When RbCuScF6 [P312] is calculated with r2SCAN meta-GGA (remark: doubtful: the average over energy may be far from the value at the Fermi level itself, and can even change the other way), the density of states within about 0.2 eV of the Fermi level is 0.618 states/eV per atom. We ran BEEF-vdW on InBPSb [P3m1] (remark: without LO-TO splitting) and found that its top optical phonon is 638 cm-1. When ordered Y2Hf0.5Ti1.5O7 [R-3m] is calculated with r2SCAN meta-GGA, the lattice constant a is 7.202 Å, the lattice constant c is 17.66 Å, the density is 5.662 g/cm³ and the mean distance to the nearest neighbour is 2.031 Å. We ran DFT-LDA on V3WC4 [P4/mmm] (remark: doubtful: it includes the strain energy of another functional's geometry) and found that its energy of formation is -0.35 eV/atom. When AsFI2 [Cm] is calculated with r2SCAN+D3(BJ) (remark: doubtful), the mean electron mass is 1.41 m_e. When β-zinc pyrovanadate (biaxially strained by -4.5% in the (001) plane) is calculated with r2SCAN meta-GGA, the mean electron mass is 1.39 m_e. We ran r2SCAN meta-GGA on Co6Sn5Al [Cmmm] and found that its density of states within about 0.4 eV of the Fermi level is 0.236 states/eV per atom, its spin polarisation near the Fermi level is 12.85 % and its largest spin moment on one atom is 1.019 μB. When Zr4Ir2Co [R-3m] (at 16 gigapascals) is calculated with optPBE-vdW, the net moment is 0.12 μB/atom. When ZnSnS3 [R-3] is calculated with MACE-MPA-0 (machine-learned potential) (remark: without LO-TO splitting), the top optical phonon is 321 cm-1. When AlIn2N2P [P3m1] ([11-20], [1-100] shear strain component = +3.38%) is calculated with BLYP, the density of states within about 0.2 eV of the Fermi level is 0.101 states/eV per atom. When Tl2TaSCl5 [I4mm] is calculated with PET-MAD-S 1.6 (machine-learned potential), the energy of formation is -1.39 eV/atom. When KNbS3 [Pm-3m] is calculated with HSE06 hybrid DFT, the density of states within about 0.2 eV of the Fermi level is 0.235 states/eV per atom. We ran r2SCAN meta-GGA on Pb6CdSTe6 [R3m] and found that its volume is 32.6 Å³/atom. We ran SevenNet-l3i5 (machine-learned potential) on TaTi3V6W2 [R-3m] (R-3m ordering, 50% unlike pairs) and found that its shear modulus (Hill average) is 42.88 GPa, its Young's modulus (Hill average) is 120.0 GPa, its highest zone-centre vibration of the computed cell is 287.4 cm⁻¹, its energy relative to the R3m order is 0.928 meV/atom, its Poisson's ratio (Hill average) is 0.399 and its longitudinal speed of sound in a polycrystal is 5.353 km/s. We ran PET-MAD-S 1.6 (machine-learned potential) on LaGaSbBi [C2221] and found that its shear modulus (Hill average) is 26.35 GPa, its Young's modulus (Hill average) is 67.45 GPa, its Poisson's ratio (Hill average) is 0.280, its longitudinal speed of sound in a polycrystal is 3.342 km/s, its transverse speed of sound in a polycrystal is 1.847 km/s and its elastic Debye temperature is 199.4 K. We ran HSE06+D3 on SiF4 [C2/c] (+1% biaxial strain in the (001) plane) and found that its volume is 15.3 Å³/atom. In experiments on unstrained SiF4 (I-43m), the volume is 15.83 Å³/atom (diffraction). When VSnSe4 [C2/m] (at the lattice parameters of VPtSe4) is calculated with HSE06 hybrid DFT, the net moment is 0.24 μB/atom. We ran r2SCAN meta-GGA on Ba2TiSnO6 [P4/mmm] and found that its energy of formation is -2.93 eV/atom. We ran DFT (PBEsol) on La5Pb2O12 [C2/m] and found that its energy of formation is -2.56 eV/atom. We ran DFT (PBEsol) on Fe5Al3 [Cmmm] (+1.5% uniaxial strain along [001]) and found that its density of states within about 0.2 eV of the Fermi level is 0.983 states/eV per atom, its spin polarisation near the Fermi level is -30.16 %, its largest spin moment on one atom is 2.023 μB, its energy relative to the unstrained cell is 2.413 meV/atom and its uniaxial stress, positive in tension is 4.599 GPa. When Nb2O5 (niobia) [P-1] is calculated with GW (G0W0@HSE06), the theoretical band gap is 4.64 eV. Experiment gives Nb2O5 (phase not stated) a band gap of 3.4 eV (approximate). We ran DFT (PBEsol) on KAg2SbCl6 [R3] (remark: doubtful) and found that its hole mass (harmonic mean over directions) is 2.778 m_e. We ran DFT-LDA on Sc2SeTe2 [R-3m] (remark: doubtful: the gap is so narrow that the bands may be crossed or inverted) and found that its theoretical band gap is 0.08 eV. We ran MACE-MPA-0+D3(BJ) (machine-learned potential) on ZnIn2GeO6 [R3] (-2.4% uniaxial strain along [0001]) and found that its volume is 11.3 Å³/atom. When K2TeO4 (dipotassium tellurate) [I4/mmm] is calculated with LMBJ, the theoretical smallest direct gap is 3.541 eV. We ran DFT (PBEsol) on Ta2Mn3Co [R-3m] and found that its volume is 12.5 Å³/atom. We ran r2SCAN meta-GGA on ordered InP0.375Sb0.625 [Cm] (Cm ordering, 42% unlike pairs) and found that its energy relative to the Cm order with 54% unlike pairs is 4.884 meV/atom. When Zr3AlO [Cmcm] ((001) plane strained biaxially by +1.5%, remaining dimensions unchanged) is calculated with DFT-LDA, the density of states within about 0.2 eV of the Fermi level is 0.592 states/eV per atom. We ran HSE06 hybrid DFT on NiCu2Mn2O6 [R3] (remark: doubtful) and found that its mean electron mass is 1.42 m_e. When Bi2RuAlO6 [R-3] (biaxially strained by +1.5% in the (0001) plane) is calculated with MACE-MPA-0 (machine-learned potential), the volume is 12.3 Å³/atom. When Sr2Ta2O7 (strontium pyrotantalate) [C2/m] is calculated with MS2, the mean electron mass is 2.01 m_e. We ran PET-MAD-S 1.6 (machine-learned potential) on NbAl4 [I4/m] and found that its energy of formation is -0.29 eV/atom.